First-principles data

MnP-type NiGe, under biaxial strain of +2% in the (001) plane, other dimensions fixed by MACE-MPA-0 (machine-learned potential) → energy relative to the unstrained cell 9.504 meV/atom, mean in-plane stress, positive in tension 5.253 GPa
TiTaC2 (C2/m) by LDA → density of states within about 0.2 eV of the Fermi level 0.297 states/eV per atom
ordered Ge0.5Si0.5C (P3m1), biaxially strained by -1% in the (0001) plane by GFN1-xTB (tight binding) → energy relative to the unstrained cell 3.379 meV/atom, mean in-plane stress, positive in tension -4.632 GPa
GaP by PBE (remark: without LO-TO splitting) → highest zone-center phonon frequency 345 cm-1; vs experimental value: highest zone-centre phonon = 365 cm⁻¹ (zincblende, quoted experimental phonon frequency)
Mn3AgO6 (Cc) by r2SCAN → net magnetic moment 1.00 μB/atom
TaNbSe5 (Pmm2) by r2SCAN → hole mass (harmonic mean over directions) 0.871 m_e
VNbO4 (Cmmm), biaxially strained by -0.5% in the (100) plane by PBE → density of states within about 0.2 eV of the Fermi level 0.545 states/eV per atom, spin polarisation near the Fermi level 83.58 %, largest spin moment on one atom 1.571 μB, energy relative to the unstrained cell 0.969 meV/atom, mean in-plane stress, positive in tension -2.402 GPa
SnSi2C3 (P3m1), biaxially strained by -2% in the (0001) plane by PET-OMAD-S (machine-learned potential) → energy relative to the unstrained cell 13.33 meV/atom, mean in-plane stress, positive in tension -8.934 GPa
ordered Cd0.5Zn0.5S (P3m1), biaxially strained by +4.5% in the (11-20) plane by LDA → calculated band gap 0.90 eV
Y2VN2O2 (P-6m2), under 2.5 GPa pressure by PBE → net magnetic moment 0.10 μB/atom
RuIr (P4/mmm) by PBE → volume 14.1 Å³/atom
LaAgSeTe (R3m) by PBE+D3(BJ) → lattice constant a 4.574 Å, lattice constant c 18.22 Å, density 6.842 g/cm³, mean distance to the nearest neighbour 2.883 Å
ordered MgGe0.5Si0.5O3 (R3), R3-type order, 12% pairs of dissimilar atoms by PBE → mean electron effective mass 0.35 m_e
FeZnTe2 (R3m) by LDA (remark: not the ground state) → volume 25.4 Å³/atom
MgHg3Zn2O6 (P3m1) by vdW-DF-cx → volume 14.5 Å³/atom
ordered Ga0.5Al0.5 (P-3m1), under biaxial strain of +3.6% in the (0001) plane, other dimensions fixed by PBE → mean distance to the nearest neighbour 2.923 Å, shortest distance from Al to its first shell of neighbours 2.879 Å, longest distance from Al to its first shell of neighbours 3.025 Å
LaAgTi2O6 (P4/mmm), biaxially strained by +3.6% in the (001) plane by PBEsol (remark: doubtful) → hole mass (harmonic mean over directions) 1.926 m_e
cubic ThO2, biaxially strained by +1% in the (001) plane by PBEsol+D3(BJ)-ATM → energy relative to the unstrained cell 3.688 meV/atom, mean in-plane stress, positive in tension 4.133 GPa
ilmenite CdSnO3 by PBEsol → mean electron effective mass 0.16 m_e
LuPd2Si2 (I4/mmm) by WC → calculated band gap 0.00 eV; vs experimental value: band gap = 0 eV (a metal, no gap)
MoMnO4 (Cmmm) by PET-OMat-S (machine-learned potential) → lowest optical phonon at the zone centre (negative if imaginary) -59.95 cm⁻¹
Ca2TiGeO6 (R3) by PBE → density 4.024 g/cm³, mean distance to the nearest neighbour 1.986 Å, lattice constant a 5.289 Å, lattice constant c 15.16 Å, mean distance from the Ca site to its 6 nearest neighbours 2.376 Å
ScInSi2O7 (C2) by SevenNet-l3i5 (machine-learned potential) (remark: without LO-TO splitting) → highest zone-center phonon frequency 1102 cm-1
Ti7TaSiC3 (Cm) by PBEsol → density of states within about 0.4 eV of the Fermi level 0.676 states/eV per atom